First-principles data

Compound	Space group	System	experiment	Functional	Remark	net magnetization [μB per atom]
Sr₂Co₂GaGe	P4mm	on the lattice of Sr2Ir2GaGe	-	DFT-PBEsol	-	0.12
Fe₂Ga₂S₅	P3̄m1	+1.2% uniaxial strain along [11-20]	-	DFT-r2SCAN	not the ground state	0.89
TiNi₃	Pm3̄m	on the lattice of TiIr3	-	TM	-	0.00
HfVPtS6	P3m1	-	-	PBEsol+SOC	-	0.12
FeCu₃	P4/mmm	-	-	DFT-r2SCAN	-	0.00
NiC2N2SeS	Cm	+1.5% uniaxial strain along [010]	-	r²SCAN+rVV10	-	0.29
Fe₃N₂	I4/mmm	-0.75% uniaxial strain along [100]	-	SCAN	not the ground state	0.00
Co2CrSe4	P-42m	-	-	rVV10	-	0.29
CaVNiAs₂	I4̄m2	-	-	DFT-PBEsol	-	0.20
ZrMnAu4	C2/m	-	-	optPBE-vdW	-	0.71
Co₂FeGa	P4/mmm	-	Co2FeGa (Heusler): saturation moment per atom 1.26 μB	DFT-r2SCAN	-	1.28
Ti₂AgAl₃	R3̄m	-	-	DFT-HSE06	-	0.34
CePdP	P6₃/mmc	-	-	PBEsol+SOC	-	0.29
CrPt₄Pd	Pmmm	-	-	r²SCAN+rVV10	-	0.34
AcCuF₆	C2/m	at 7.5 GPa	-	DFT-r2SCAN	-	0.00
full-Heusler Co₂FeSn	-	-	Co2FeSn (Fm-3m): saturation moment per atom 1.295 μB (film, 5 K, magnetometry)	WC	-	1.37
ZrIrCoAl	F-43m	-	-	DFT-HSE06	-	0.25
Fe7Al2	P-3m1	-	-	DFT (LDA)	-	1.39
CoGa₂Se₄	I4̄2m	-	-	DFT (LDA)	-	0.00
FeCo2Mg4	I4/mmm	-	-	PBEsol+SOC	-	0.48
D019 WCo₃	P6₃/mmc	-3% uniaxial strain along [0001], other dimensions held	-	DFT-r2SCAN	-	0.28
antiperovskite Fe₃ZnC	-	-	-	TM	-	0.85
LaFe₂	Fd3̄m	-	-	DFT-PBEsol	-	1.11
full-Heusler Co₂MnSb	-	at 1.5 GPa	-	DFT-HSE06	-	1.50
Cu₂CrBr₆	R3̄	-	-	HLE17	-	0.45
MnRh₂Al₃	P4/mmm	-	-	AM05	-	0.27
Fe₃Ga	Immm	-1% uniaxial strain along [010]	-	SCAN	-	1.91
NbVS₃Te	P3m1	-	-	MS-B86bl	-	0.15
V₃GaO₆	R3	-	-	SOGGA	-	0.60
CoNi₂Ga	P4/mmm	-3% uniaxial strain along [001], other dimensions held	-	DFT-HSE06	-	0.76
γ′-Ni3Al	Pm-3m	+2% uniaxial strain along [001], other dimensions held	unstrained Ni3Al (Pm-3m): saturation moment per atom 0.0563 μB (magnetization measurement)	DFT-PBEsol	-	0.18
Co₃GeAl₂	P4/mmm	-	-	DFT (LDA)	-	0.17